{"formula": "orthorhombic Nb₂WTaP₄", "sg": "No. 42", "xc": "GGA-PBEsol", "DOS within ~0.2 eV of E_F [states/eV per atom]": 0.315, "G_Hill [GPa]": 137.8, "VRH Young's modulus [GPa]": 341.2, "Poisson's ratio ν_H in the Hill approximation": 0.238, "isotropic aggregate V_P [km s⁻¹]": 6.593, "transverse sound velocity v_t of the polycrystalline aggregate [km s⁻¹]": 3.864}
{"formula": "trigonal ordered Ti₀.₅Zr₀.₅Se₂", "sg": "No. 164", "xc": "rVV10", "average volume per atom [A^3/atom]": 24.2, "lab value": "Ti0.5Zr0.5Se2 (P2/m): volume 23.13 Å³/atom (diffraction)"}
{"formula": "hexagonal Co₂Si", "sg": "No. 189", "xc": "AM05", "E_form [eV per atom]": -0.43, "lab value": "Co2Si (Pnma): formation enthalpy -117.2 kJ/mol, or -0.4049 eV/atom (298 K)"}
{"formula": "FeRh3Ga2", "sg": "P4/mmm", "xc": "r²SCAN", "a-axis length [Å]": 3.001, "c-axis lattice parameter [Å]": 8.963, "density ρ [g cm⁻³]": 10.37, "average nearest-neighbor distance [Å]": 2.587, "mean nearest-neighbour (NN) distance of gallium for a coordination number of 8 [Å]": 2.593}
{"formula": "triclinic ordered CaAs₀.₂₅P₂.₇₅", "sg": "No. 1", "case": "(100) in-plane biaxial strain of +2%, no out-of-plane cell relaxation", "xc": "r²SCAN", "static dielectric constant ε_0": 18.7}
{"formula": "rhombohedral Pb₃Ge₂Se₂Te₃", "sg": "No. 160", "xc": "DD-r2SCANH", "theoretical E_g^dir [eV]": 1.094}
{"formula": "rhombohedral Mo₂TaN₃", "sg": "No. 155", "xc": "r²SCAN", "E_form [eV per atom]": -0.72}
{"formula": "monoclinic AlSiAs", "sg": "No. 8", "xc": "SOGGA", "remark": "doubtful", "average electronic part of the relative permittivity": 11.39, "direction-averaged n(0)": 3.376}
{"formula": "hexagonal Ga₂BaO₄", "sg": "No. 182", "xc": "r²SCAN", "theoretical band gap [eV]": 3.72}
{"formula": "tetragonal CuRuZr₄", "sg": "No. 123", "xc": "GGA-PBEsol", "frequency of the lowest Γ-point optical mode (negative values denote imaginary frequencies) [cm⁻¹]": 75.46, "basal-plane ρ_e-ph at 300 K [micro-ohm cm]": 17.91, "phonon-limited resistivity along the c axis at 300 K [micro-ohm cm]": 49.86, "electron-phonon coupling strength λ": 0.332, "average distance an electron travels between collisions at 300 K [nm]": 6.974}
{"formula": "In2AlNSb2", "sg": "I-4m2", "xc": "HSE", "frequency of the lowest Γ-point optical mode (negative values denote imaginary frequencies) [cm⁻¹]": 42.85}
{"formula": "rhombohedral ordered Cd₀.₄Zn₀.₆S₀.₄Se₀.₆", "sg": "No. 160", "xc": "r²SCAN", "average volume per atom [A^3/atom]": 23.7}
{"formula": "B3NP2", "sg": "Imm2", "case": "+1.2% uniaxial strain along [001]", "xc": "r²SCAN", "maximum first-shell bond length around phosphorus [Å]": 1.973, "average transverse strain [%]": -0.215}
{"formula": "tetragonal NbBaNO₂", "sg": "No. 99", "case": "cell parameters taken from SrNbNO₂", "xc": "HSE", "theoretical E_g^dir [eV]": 3.486}
{"formula": "orthorhombic La₂Mg", "sg": "No. 63", "case": "(001) in-plane biaxial strain of +1%, no out-of-plane cell relaxation", "xc": "SevenNet-l3i5 (machine-learned potential)", "frequency of the lowest Γ-point optical mode (negative values denote imaginary frequencies) [cm⁻¹]": 25.08}
{"formula": "rhombohedral Sc₂MgO", "sg": "No. 160", "xc": "GGA-PBEsol", "incompressibility [GPa]": 81}
{"formula": "trigonal ordered Zr₀.₅Ti₀.₅", "sg": "No. 164", "case": "(2,2) superlattice", "xc": "GGA-PBEsol", "(ρλ)_c [10⁻¹⁶ Ω m²]": 20.55}
{"formula": "Be4SeTe3", "sg": "P-4m2", "case": "at 6 GPa", "xc": "DFT-LDA", "theoretical band gap [eV]": 1.49}
{"formula": "rhombohedral ordered Cd₀.₅Zn₁.₅PbO₄", "sg": "No. 166", "xc": "GGA-PBEsol", "C44 [GPa]": 29.98, "Poisson's ratio ν_H in the Hill approximation": 0.390, "isotropic aggregate V_P [km s⁻¹]": 4.859, "transverse sound velocity v_t of the polycrystalline aggregate [km s⁻¹]": 2.061, "Debye temperature Θ_D from the average sound velocity [K]": 297.0}
{"formula": "hexagonal AlCuNiTi", "sg": "No. 187", "xc": "GGA-PBEsol", "DOS within ~0.2 eV of E_F [states/eV per atom]": 0.640, "G_Hill [GPa]": 74.66, "VRH Young's modulus [GPa]": 193.3, "C11 [GPa]": 277.4, "C12 [GPa]": 106.1, "C13 [GPa]": 87.35}
{"formula": "CdB2", "sg": "P6/mmm", "xc": "DFT-LDA", "DOS within ~0.4 eV of E_F [states/eV per atom]": 0.242}
{"formula": "tetragonal InTi₂LaC", "sg": "No. 123", "xc": "HSE", "average volume per atom [A^3/atom]": 20.3}
{"formula": "CoPtO₂ delafossite", "case": "at 10 GPa", "xc": "r²SCAN", "ΔV/V [%]": -3.526}
{"formula": "rhombohedral AgBC₄PN₃", "sg": "No. 160", "xc": "r²SCAN", "E_form [eV per atom]": 0.40}
{"formula": "tetragonal SnAg₂MgSe₄", "sg": "No. 82", "xc": "evGW0@r2SCAN", "theoretical E_g^dir [eV]": 1.291}
{"formula": "monoclinic ordered LaHf₀.₅Zr₀.₅NO₂", "sg": "No. 5", "xc": "MACE-MPA-0+D3(BJ) (machine-learned potential)", "E_form [eV per atom]": -3.01}
{"formula": "orthorhombic In₃BP₃As", "sg": "No. 38", "xc": "GGA-PBEsol", "remark": "doubtful: the gap is so narrow that the bands may be crossed or inverted", "theoretical E_g^dir [eV]": 0.112}
{"formula": "rhombohedral Al₂Ga₃P₂N₃", "sg": "No. 160", "xc": "OFR2", "remark": "doubtful: it includes the strain energy of another functional's geometry", "E_form [eV per atom]": -0.52}
{"formula": "tetragonal ZnAlCu₂Mg₈", "sg": "No. 89", "case": "-0.5% uniaxial strain parallel to [001]", "xc": "HSE", "theoretical band gap [eV]": 0.00}
{"formula": "tetragonal ErSeF", "sg": "No. 129", "xc": "GGA-PBEsol", "DOS within ~0.2 eV of E_F [states/eV per atom]": 2.255, "spin polarization near the Fermi level [%]": -86.57, "largest local spin magnetic moment μ_spin [Bohr magnetons]": 2.652}
{"formula": "monoclinic Zn₆Ti₃SiGe₂", "sg": "No. 12", "xc": "BEEF-vdW", "theoretical band gap [eV]": 0.00}
{"formula": "trigonal Zr₂TiBa₃O₉", "sg": "No. 164", "xc": "LAK", "theoretical band gap [eV]": 3.23}